First-principles data

Within LDA, a (010) film of CoFe (about 10 Å thick ({110} on the underlying cubic axes), with Mn for the outermost Fe) is found to have a total magnetic moment per atom of 2.2 μ_B/atom.
The (100) surface of SiGe (Pmma) (9.8 Å film, hydrogen-capped) was studied in PBEsol, where its surface energy referenced to the bulk and molecular H2 equals 0.261 J m⁻².
Within LDA, rock-salt CaTe(110) (t_film = 20.0 Å) is found to have an electron affinity (EA) of 2.9 eV. When CaTe (Fm-3m) is measured, the electron affinity is 3.53 eV (temperature dependence of conductivity and thermionic emission).
A hafnium dopant on a tantalum site (HfTa) in trirutile-type MgTa2O6 (1 in every 8 substituted) was studied in r2SCAN, where its calculated width of the largest electronic gap close to EF equals 3.559 eV and its calculated energy of the lowest unoccupied state relative to the highest occupied state equals 0.000 eV. When MgTa2O6 (P42/mnm) is measured, the optical gap is 4.28 eV (at an unstated temperature, from the absorption edge in transmission, on a single crystal).
Cd3HgTe4 (No. 8) was studied in PBEsol, where its volume per atom equals 34 A^3/atom.
Within PBE, MgLiP (No. 189) is found to have a volume per atom of 16 A^3/atom.
K2Zn6O7(100) (No. 136) (t_film = 10.8 Å) was studied in r2SCAN, where its electron affinity (EA) equals 3.6 eV.
Within LDA (VWN), an isolated sheet of PtCdSb3 (No. 107) (N = 3 layers) is found to have a density of electronic states g(E) within roughly 0.2 eV on either side of the Fermi level of 0.521 states/eV per atom.
A neutral iodine-on-bromine antisite defect (IBr) in Sn2BrI3 (No. 156) (24-atom supercell, elemental reference states) was studied in optB88-vdW (remark: doubtful: it includes the strain energy of another functional's geometry), where its formation enthalpy equals 0.4 eV.
A neutral carbon vacancy (VC) in Sc2BC2 (No. 139) (cell size N_atoms = 25) was studied in r2SCAN, where its density of electronic states g(E) within roughly 0.4 eV on either side of the Fermi level equals 0.375 states/eV per atom.
Within PET-OMat-S (machine-learned potential), Hf4ZrTiN6 (No. 12) is found to have a volume per atom of 11 A^3/atom.
Within PBEsol, a neutral nitrogen vacancy (VN) (next to 2 Ge and 1 Si) in Ge3Si3N8 (No. 174) (28-atom supercell, elemental reference states) (remark: doubtful) is found to have a formation enthalpy of 3.2 eV.
GeSi7 (Cmm2) was studied in PET-OMat-S (machine-learned potential), where its enthalpy of formation equals 0.1 eV atom⁻¹.
Within r2SCAN+rVV10, a neutral Se-on-S antisite (site 2 of 7) in Mo4SeS7 (Cm) (24-atom cell, from the pure elements) (remark: doubtful: it includes the strain energy of another functional's geometry) is found to have a formation enthalpy of 0.6 eV.
Within vdW-DF-cx, a neutral oxygen vacancy (VO) (site 3 of 4) in monoclinic LaTaO4 (24-atom supercell, elemental reference states) (remark: doubtful: it includes the strain energy of another functional's geometry) is found to have a formation enthalpy of 6.8 eV.
Y2Sc3N5(110) (No. 139) (t_film = 7.0 Å) was studied in r2SCAN, where its VBM depth below vacuum equals 3.3 eV.
The (111) surface of diamond cubic Si (Fd-3m) (9.5 Å film, hydrogen-capped) was studied in HSE06, where its calculated band gap Eg equals 1.8 eV. When bulk Si (diamond cubic, Fd-3m) is measured, the band gap is 1.1 eV.
A bromine dopant on a chlorine site (BrCl) in a sheet of CdCl2 (1 in every 24 substituted) was studied in r2SCAN, where its calculated width of the largest electronic gap close to EF equals 4.554 eV and its calculated energy of the lowest unoccupied state relative to the highest occupied state equals 4.554 eV.
The (11-20) surface of Zr2CN (R-3m) (9.8 Å film) was studied in PBEsol, where its workfunction equals 3.1 eV.
SnSi2(100) (No. 12) (18.5 Å layer with hydrogen surface passivation) was studied in revPBE, where its electron affinity (EA) equals 3.8 eV.
Within PBEsol, Ti substituting for V in VPt3 (Pm-3m) (12.5% Ti) is found to have an a-axis lattice constant of 3.870 Å, a mean dopant-site bond length (CN = 12) of 2.741 Å and an atomic volume change ΔΩ/Ω0 of 0.369 %.
An isolated sheet of CuSn3O4 (No. 25) (1 monolayer) was studied in LDA, where its density of electronic states g(E) within roughly 0.2 eV on either side of the Fermi level equals 0.107 states/eV per atom.
Within PBE, trigonal LiNbO3 is found to have an incompressibility of 103 GPa. Experiment gives LiNbO3 (R3c) a bulk modulus of 112 GPa.
A neutral Cd vacancy (site 1 of 2) in Cd2HfZrO6 (R3) (30-atom cell) was studied in PBE, where its net spin magnetic moment per cell equals 1.982 μB and its maximum spin magnetic moment on a single atom equals 0.377 μB.